1. cubic aluminum nitride (AlN) (F-43m, no. 216): LDA cell volume per atom 10.2 A^3/atom [measured: AlN (P63mc): volume = 10.43 Å³/atom (diffraction)]